Calculated properties

With HSE03, we obtain for MgZnSnO4 (No. 26) (remark: doubtful: it includes the strain energy of another functional's geometry) an energy relative to the composition-weighted average of Mg2SnO4 and Zn2SnO4 in their Pbam forms of 8.157 meV atom⁻¹.
Calculations on AgSbBr4 (No. 10) with DFT-LDA yield an effective mass of electrons of 0.63 m_e.
Calculations on the (11-20) surface of 4H-ZnS (P63mc) (7.7 Å film) with MACE-MPA-0 (machine-learned potential) yield a surface formation energy of 0.41 J/m^2.
Calculations on a two-dimensional structure of Bi3Sb3Se4Te5 (No. 8) (2 layers) with optB88-vdW yield a calculated VBM–CBM gap of 0.48 eV.
With DFT (PBEsol), we obtain for a neutral O interstitial in K2ZrO3 (Pnma) (24-atom cell) a calculated maximum gap around the Fermi energy of 3.569 eV and a calculated gap between the highest occupied and lowest unoccupied levels of 3.569 eV.
Calculations on the VWGe2Si2(110) surface (No. 123) (6.8 Å film) with r2SCAN meta-GGA yield a surface formation energy of 2.05 J/m^2.
In experiments on In0.5Ga0.5N (alloy, wurtzite, P63mc), the band gap is 1.75 eV (film, 295 K, optical absorption). Calculations on InGaN2 (P3m1) with DFT-LDA yield a calculated VBM–CBM gap of 0.34 eV.
With PET-MAD-S 1.6 (machine-learned potential), we obtain for the TaMoC2(11-20) surface (No. 187) (7.4 Å film) a surface formation energy of 3.27 J/m^2.
With MACE-MPA-0 (machine-learned potential), we obtain for Ta2MoN3 (No. 155) a Hill-averaged shear modulus G_H of 143.2 GPa, a Hill Young's modulus E_H of 382.9 GPa, a maximum zone-centre vibrational frequency of the computational cell of 484.4 1/cm, an energy relative to the composition-weighted average of MoN and TaN in their P-6m2 forms of 17.85 meV atom⁻¹, a Hill-averaged Poisson ratio of 0.337 and a polycrystalline longitudinal elastic wave velocity v_l of 6.680 km/s.
With HSE06@PBE, we obtain for CsAuO (Cmcm) a calculated lowest direct band-gap energy E_dir of 2.575 eV.
Calculations on a neutral missing Fe atom in FeSbAs (No. 31) (24-atom cell, from the pure elements) with DFT (PBE) yield an energy of formation of 1.47 eV.
Calculations on CaCd2Sb2 (C2/m) with r2SCAN meta-GGA yield an a-axis lattice constant of 8.105 Å, a unit cell dimension b of 4.682 Å, a unit-cell edge length c of 7.628 Å, a mass per unit volume of 5.833 g/cm³, a mean nearest-neighbor separation of 2.958 Å and a mean Ca–neighbor distance (6 nearest neighbors) of 3.256 Å.
With HSE06 hybrid DFT, we obtain for a sheet of SnC a calculated VBM–CBM gap of 2.00 eV.
Calculations on Ta substituting for Nb in WC-type NbN (P-6m2) (25% Ta) with DFT (PBE) yield an a-axis lattice constant of 2.958 Å, a unit-cell edge length c of 2.886 Å, a ⟨d⟩ from the doped site to its 6 NNs of 2.229 Å and a change in average atomic volume of 0.055 %.
With r2SCAN meta-GGA, we obtain for PdPtS2 (No. 98) a Hill-averaged shear modulus G_H of 28.30 GPa, a Hill Young's modulus E_H of 79.02 GPa, an energy relative to the composition-weighted average of PtS and PdS in their P42/mmc forms of -1.628 meV atom⁻¹ and a Hill-averaged Poisson ratio of 0.396.
With HSE06+D3(BJ), we obtain for an As dopant on an O site (7-fold site) in Cs2RbTaO8 (No. 121) (1 in 16) a calculated gap between the highest occupied and lowest unoccupied levels of 2.152 eV, a total spin magnetic moment of the cell of 1 Bohr magnetons and a maximum spin magnetic moment on a single atom of 0.134 Bohr magnetons.
With DFT (PBEsol), we obtain for Zn4Cd4S4Se3Te (Pm) (remark: doubtful: it includes the strain energy of another functional's geometry) a ΔE_f of -0.58 eV per atom.
Measurements on SnS (Pnma) find an electron affinity of 3.65 eV (single crystal, 300 K, XPS and IPES). With DFT (PBE), we obtain for the (010) facet of SnS (tin monosulfide) (No. 62) (4.0 Å film) an E_vac − E_CBM of 3.85 eV.
With DFT (PBEsol), we obtain for a Pt dopant on a Co site (site 1 of 2) in TaWCo6 (No. 187) (16.7% Pt) a density of electronic states g(E) within roughly 0.4 eV on either side of the Fermi level of 0.784 states/eV per atom, a spin polarization around the Fermi energy of -13.11 %, a total spin magnetic moment of the cell of 1.759 Bohr magnetons and a maximum spin magnetic moment on a single atom of 0.500 Bohr magnetons.
Measurements on GeSe2 (I-42d) find a = 5.731, c = 9.691 Å (powder X-ray diffraction). Measurements on GeSe2 (layered, α-GeS2 type, P21/c) find a density of 4.39 g/cm³. With DFT (PBE), we obtain for GeSe2 (I-42d) an a-axis lattice constant of 6.042 Å, a unit-cell edge length c of 9.651 Å, a mass per unit volume of 4.347 g/cm³, a mean nearest-neighbor separation of 2.402 Å and a separation of the closest pair of atoms of 2.402 Å.
With DFT (PBEsol), we obtain for the ordered Ge0.5Si0.5O2(110) surface (No. 109) (6.5 Å film) an E_vac − E_CBM of 5.46 eV.
Calculations on a sheet of NbW3S5Se3 (Cm) (2 layers) with DFT (PBE) yield a density of electronic states g(E) within roughly 0.2 eV on either side of the Fermi level of 0.362 states/eV per atom.
Calculations on a two-dimensional structure of YLuCl6 (No. 5) (4 layers) with PET-MAD-S 1.6+D3(BJ) (machine-learned potential) yield a cleaving energy of 0.17 J/m^2.
Measurements on In (I4/mmm) find a density of 7.31 g/cm³ (A6, 298 K). With DFT (PBEsol), we obtain for bct indium a mass per unit volume of 7.470 g/cm³ and a mean In–neighbor distance (12 nearest neighbors) of 3.316 Å.
With r2SCAN meta-GGA, we obtain for the monoclinic KO3Cl(010) surface (11.2 Å film) a surface formation energy of 0.24 J/m^2.
With r2SCAN meta-GGA, we obtain for the ordered Zr0.5Hf0.5O2(010) surface (No. 59) (5.3 Å film) an E_vac − E_CBM of 1.93 eV.
With revPBE, we obtain for a (001) film of Ag (about 12 Å thick, with Cu for the outermost Ag) a density of electronic states g(E) within roughly 0.2 eV on either side of the Fermi level of 0.286 states/eV per atom.
With r2SCAN meta-GGA, we obtain for a Zr dopant on an Y site in M-yttrium tantalate (1 in 4) (remark: doubtful: differences from other cells or methods may come from unequal k-meshes, smearings or other settings) a maximum spin magnetic moment on a single atom of 0.270 Bohr magnetons.
Calculations on a slab model of the (111) surface of Mg2Si (magnesium silicide) (about 15 Å thick, with Be for the outermost Mg) with DFT (PBEsol) yield a mean nearest-neighbor separation of 2.682 Å, a vertical height h between the lowest and highest atoms of 11.36 Å and a separation between a replacement atom and the closest atom in the rest of the thin film of 2.584 Å.
With DFT (PBEsol), we obtain for orthorhombic nickel germanide (No. 62) a density of electronic states g(E) within roughly 0.2 eV on either side of the Fermi level of 0.295 states/eV per atom.
With DFT (PBE), we obtain for an Al dopant on a Si site (6-fold site) in ordered Sn0.5Ge1.5SiN4 (No. 160) (1 in 4) a calculated gap between the highest occupied and lowest unoccupied levels of 0.000 eV.
Calculations on GeSi3 (Cmcm) with HSE06@PBE yield a calculated maximum gap around the Fermi energy of 1.026 eV and a calculated gap between the highest occupied and lowest unoccupied levels of 1.026 eV.